DFT results

rev-vdW-DF2 run on cesium hexafluorohafnate (P-3m1, no. 164) finished: computed Eg = 7.36 eV
HSE run on SrHf(BO3)2 (R-3, no. 148) finished: computed Eg = 7.09 eV
r²SCAN run on AgNbS2 (P63/mmc) finished: density = 5.75 g/cm3, Fermi-level density of states = 0.09 per eV per atom
r²SCAN+rVV10 run on NaBiTe2 (R-3m, no. 166) finished: cell volume per atom = 32.3 A^3/atom
r²SCAN with spin-orbit coupling run on Al(SeH)Se (Pm) finished: spin splitting at the top of the valence band with the r2SCAN meta-GGA = 67 meV, Rashba spin-orbit coupling strength at the top of the valence band in r2SCAN = 0.49 eV Å, uniaxial share of the spin texture around the valence band maximum, calculated with r2SCAN = 100 %, overall proportion of VBM spin polarization along one axis from r2SCAN = 95 %, CBM spin splitting (r2SCAN) = 15 meV
r²SCAN+D4 run on ZnGa5Se6 (P-3m1, no. 164) finished: formation energy = -0.67 eV per atom
GGA-PBE run on CsK4Bi2I (P4/mmm, no. 123) finished: formation energy = -0.56 eV per atom
derived from a calculation of effective masses (r²SCAN on HSE06+D3's structure, without spin-orbit coupling) run on copper(I) iodide-V finished: r2SCAN hole effective mass averaged in the layer plane = 0.64 m₀
r²SCAN+rVV10 run on CsW4S8 (P-1, no. 2) finished: density = 5.87 g/cm3, E_hull (compound itself excluded from the hull) = 47 meV per atom, cohesive energy of the solid = 5.45 eV per atom, Fermi-level density of states = 0.11 per eV per atom
r²SCAN run on PbSn2O6 (Cm) finished: cell volume per atom = 13.4 A^3/atom
HSE run on Pt3Sn2Se6 (P3m1, no. 156) finished: computed Eg = 0.97 eV
HSE run on ZnCN2 (I-4m2) finished: computed Eg = 4.31 eV [lab value: ZnCN2 (I-42d): band gap 4.32 eV (indirect gap)]
r²SCANh run on actinium chloride (P63/m, no. 176) finished: computed smallest valence-to-conduction band separation at the same k-point = 6.39 eV, density = 4.72 g/cm3 [lab value: density 4.81 g/cm³]
r²SCAN run on CsBe4(BO3)3 (Pnma, no. 62) finished: formation energy = -2.78 eV per atom
r²SCAN run on monoclinic CuF2 (P21/c) finished: largest atom-resolved magnetic moment = 0.74 μB, saturation magnetic polarisation Js = 0.00 T, energy of the lowest non-ferromagnetic order relative to the ferromagnetic state = -27 meV per magnetic atom [lab value: ordered moment 0.75 μB (for Cu, at 1.9 K, by neutron diffraction, on a powder)]
r²SCAN+D4 run on HgSCN (C2/m, no. 12) finished: static dielectric constant κ = 9.3